compound	space group	system	functional	calculated smallest direct gap [eV]	lab value
Pb₂AlNbO₆	Amm2, orthorhombic	-	PBE	1.178	-
Zn₂STe	P3m1, trigonal	-	HSE06@PBE	1.205	-
Li₈GeO₆	P6₃cm, hexagonal	-	HSE06	5.710	-
InGaO3	R-3	+1.2% biaxial strain in the (0001) plane	HSE06@PBE	3.014	unstrained InGaO3 (β-Ga2O3 type, C2/m): band gap 3.3 eV (approximate)
InGaAlAs₃	P3m1, trigonal	-	GW (G0W0 from PBE)	0.632	-
RbCdClI₂	P4/mmm, tetragonal	under an applied pressure of 4 GPa	HSE06	1.976	-
gallium phosphide (GaP)	R3̄m, rhombohedral	biaxial ε_∥ = -1.5%, (0001) plane	PBEsol	1.283	unstrained GaP (F-43m): smallest direct gap 2.88 eV (0 K)
soda niter (sodium nitrate)	-	ε_biax = +1.5% in the (112̄0) plane, all other strains zero	PBE	3.229	-
MgZn3O4	P3m1	-2% uniaxial strain along [0001]	GW (G0W0 from PBE)	2.594	Mg0.25Zn0.75O (alloy, wurtzite, P63mc): band gap 3.8 eV (film, 300 K, optical absorption)
Ba₃Sn₂	P4₃2₁2, tetragonal	uniaxial strain ∥ [001]: -1.5%, transverse dimensions constant	PBE+D3(BJ)	0.594	-
Hf3Se5Te	-	sheet, -1.6% uniaxial strain along a shortest lattice vector	PBE	1.145	-
Li₂ClF	P4/mmm, tetragonal	-	r²SCAN+rVV10	7.213	-
GaScN₂	P4̄m2, tetragonal	-	GW (G0W0 from PBE)	3.760	-
CdInAlO₄	R3m, rhombohedral	biaxial ε_∥ = -0.8%, (112̄0) plane	revPBE+D3	1.258	-
B3 beryllium selenide	-	-	LDA	4.423	smallest direct gap 5.5 eV (zincblende, direct gap at zone centre)
SiGe	Ama2	-	r2SCAN	0.673	-